First-principles data

compound; space group; system; measured; method; remark; result
Ca₂PbO₃; P3̄m1; -; -; SevenNet-0+D3(BJ) (machine-learned potential); -; average volume per atom 15.0 Å3/atom
Ba₂TlPCl₂; P6̄m2; uniaxial strain ∥ [11̄00]: -2.25%; -; DFT (r2SCAN); -; mean strain normal to the load axis 0.734 %
TiWS₂Se₂; P3̄m1; (0001) plane strained biaxially by +0.5%; -; r2SCAN+D3(BJ); -; lattice strain Δd/d0 of the (0001) planes -0.167 %
LaNiO₆Br; P312; -; -; DFT (r2SCAN); "not the ground state; doubtful"; reciprocal of the direction-averaged inverse hole effective mass 4.038 m0
C8O4Se2; Pca21; -; -; rVV10; -; me* 2.54 m0
TiNi₂Ga; P4/mmm; (001) plane strained biaxially by +0.8%; -; PET-OMat-S (machine-learned potential); -; "strain energy 0.717 meV per atom; mean biaxial stress (tension positive) 1.104 GPa"
BaCaAl4O8; Pm; -2.25% biaxial strain in the (100) plane, other dimensions held; -; hybrid DFT (HSE06); -; "mean distance to the closest neighbouring atom 1.951 Å; shortest Ca–neighbor distance in the first coordination shell 2.459 Å; longest Ca–X distance (X = first-shell neighbor) 2.917 Å"
C₅H₅FBrN; P2₁/m; -; -; rVV10; -; theoretical Eg^dir 2.290 eV
La₂Co₂Si; R3̄m; -; -; OFR2; doubtful: it includes the strain energy of another functional's geometry; heat of formation -0.41 eV/atom
LaIrSbO₆; P3̄1m; -; -; DFT (PBEsol); -; net magnetization 0.11 μ_B/atom
AgCuIn₂Bi₄; P3m1; -; -; DFT (r2SCAN); -; "volumetric mass density 9.342 g/cc; mean distance to the closest neighbouring atom 2.931 Å; lattice parameter a 4.516 Å; unit-cell edge length c 12.45 Å; avg. NN distance at the Ag site (8 neighbors) 2.970 Å"
Ca₃Fe₂O₄Cl₂; I4/mmm; in the unit cell of Sr₃Fe₂O₄Cl₂; -; r2SCAN+rVV10; -; net magnetization 0.69 μ_B/atom
KAgHgS₂; C2/m; (010) plane strained biaxially by -1.5%; -; DFT (PBEsol); -; average volume per atom 25.7 Å3/atom
MnCo₄Al₅; P4/mmm; -; -; optPBE-vdW; -; "average DOS within approximately ±0.2 eV of the Fermi level 0.452 states/eV per atom; near-EF spin polarization -20.46 %; maximum spin magnetic moment on a single atom 1.880 Bohr magnetons"
Ba₂MgS₂Br₂; I4/mmm; (001) plane strained biaxially by +3.6%; -; MS-PBEl; -; average volume per atom 31.8 Å3/atom
VSiO₂; R3̄m; -; -; PBEsol+DMFT; -; "maximum dynamically screened moment of a d shell in the paramagnetic state 0.809 Bohr magnetons; highest instantaneous on-site magnetic moment of the d electrons 1.888 Bohr magnetons; quasiparticle mass enhancement 2.006"
Pd2HfGe2; I4/mmm; on the lattice of Co2HfGe2; -; MS0; -; average DOS within approximately ±0.2 eV of the Fermi level 0.470 states/eV per atom
FeRhPdMn; I4̄m2; -; -; r2SCAN-L; -; net magnetization 0.07 μ_B/atom
LaMg2Si2; P-3m1; -; -; DFT (r2SCAN); -; "average DOS within approximately ±0.2 eV of the Fermi level 0.566 states/eV per atom; G_VRH 29.54 GPa; VRH-averaged elastic modulus E 75.99 GPa; stiffness matrix element C11 97.86 GPa; stiffness matrix element C12 42.37 GPa; stiffness matrix element C13 40.78 GPa"
orthorhombic TaNi₃; -; -; volume = 12.22 Å³/atom (diffraction); DFT (PBEsol); -; average volume per atom 11.9 Å3/atom
C₂H₃N (acetonitrile); P2₁/c; under 1.5 GPa pressure; -; r2SCAN+D3(BJ)-ATM; doubtful; reciprocal of the direction-averaged inverse hole effective mass 3.819 m0
CoNiP; P4/nmm; +3% biaxial strain in the (100) plane; -; OFR2; -; "strain energy 19.25 meV per atom; mean biaxial stress (tension positive) 9.456 GPa"
Sc₂MnGeO₆; R3; -; -; BEEF-vdW; -; net magnetization 0.50 μ_B/atom
Nb₂TaVGe₄Sb₄; I4mm; -; -; DFT (PBEsol); -; average DOS within approximately ±0.4 eV of the Fermi level 0.315 states/eV per atom
Pd₂AlSn; P2₁/c; -; -; r2SCAN+D3(BJ)-ATM; -; average volume per atom 17.2 Å3/atom
Pb₅HgSe₆; C2/m; +1.5% (001) biaxial strain, out-of-plane dimension fixed; -; DFT (PBEsol); -; "strain energy 4.311 meV per atom; mean biaxial stress (tension positive) 1.658 GPa"
beta-cristobalite silica; I4̄2d; +2.4% (100) biaxial strain, out-of-plane dimension fixed; -; DFT (LDA); -; "strain energy 4.985 meV per atom; mean biaxial stress (tension positive) 2.489 GPa"
TaTiW₄; C2/m; uniaxial strain ∥ [010]: -0.8%; -; DFT (PBEsol); -; average volume per atom 15.9 Å3/atom
Nb2Se9; C2/c; -; -; r2SCAN+D3(BJ); -; average volume per atom 25.7 Å3/atom
Ca8BiSbTe4Br2; C222; -; -; hybrid DFT (HSE06); -; theoretical bandgap energy 1.19 eV
H-type La2Si2O7; P-1; +1.6% uniaxial strain along [010]; -; DFT (r2SCAN); without LO-TO splitting; maximum zone-center phonon frequency (no LO-TO splitting) 1027 cm^-1
AuCuIn₂; P6̄m2; -; -; DFT (PBEsol); without LO-TO splitting; maximum zone-center phonon frequency (no LO-TO splitting) 183 cm^-1